Calculated properties

formula; symmetry; case; measured; functional; remark; result
B6P; R-3m; neutral B interstitial, 28-atom cell, P-rich; -; DFT-PBE; -; formation energy 5.32 eV
InN₂Sc; C2/m; (100) surface, thickness t = 9.7 Å; -; DFT-PBEsol; -; "⟨dNN⟩ 2.177 Å; film thickness (nucleus to nucleus) 8.053 Å; separation of the closest pair of atoms 2.070 Å"
germanium phosphide; C2/m; -; band gap = 0.9 eV; PBE+rVV10L; -; calculated band gap 0.30 eV
B1 magnesium telluride; -; (110) surface, thickness t = 12.5 Å; -; PBE0@PBE; -; electron affinity χ 3.66 eV
CuPt-ordered AlAs₂Ga; -; -; -; HSE06@PBE; -; calculated lowest direct band-gap energy E_dir 1.614 eV
NbO₄V; I-4m2; -; -; DFT-PBE; -; "electronic density of states near the Fermi level (within about 0.4 eV) 0.514 states/eV per atom; near-EF spin polarization 88.41 %; maximum atom-resolved spin moment 1.693 μB"
r-boron nitride; -; atomically thin sheet, layer number N = 1; -; MS2; -; me* 0.95 m_e
HfS₄Sn; P-3m1; P-on-S substitution (P_S) (next to 3 Hf), site fraction 1/16; -; PBE0; doubtful; "cell spin magnetic moment 0.500 μB; maximum atom-resolved spin moment 0.123 μB"